Calculated properties

## LaPd2Sb2 (P4/nmm)
r²SCAN results
mean atomic volume: 23.0 Å³ per atom

## TaWN2 (P3m1), +3% biaxial strain in the (0001) plane
GGA-PBE results
(0001) out-of-plane strain: -2.791 %

## BaSrTi2O6 (Cm), -1.5% biaxial strain in the (001) plane
GGA-PBE results
energy relative to the unstrained structure: 1.580 meV/atom
direction-averaged in-plane stress σ_ip (positive for tension): -1.381 GPa

## SrBiSbO6 (P312)
GGA-PBE results
reciprocal of the direction-averaged inverse hole effective mass: 3.928 m_0

## rutile FeF2, +2% uniaxial strain along [100], other dimensions held
GGA-PBE results
maximum spin magnetic moment on a single atom: 3.609 μ_B
energy relative to the unstrained structure: 1.196 meV/atom
uniaxial normal stress (compression negative): 2.243 GPa
experimental value: unstrained FeF2 (P42/mnm): ordered moment = 4.05 μB (for Fe, at a low temperature)

## ScInAl2N4 (I-4)
GGA-PBEsol results
heat of formation: -1.11 eV atom⁻¹

## In2TeSe, freestanding sheet, +2% biaxial strain in its plane
PW91 results
remark: doubtful
E_vac − E_VBM: 5.46 eV

## ilmenite-type ZnGeO3 (R-3)
HSE06@PBE results
computed E_g: 4.28 eV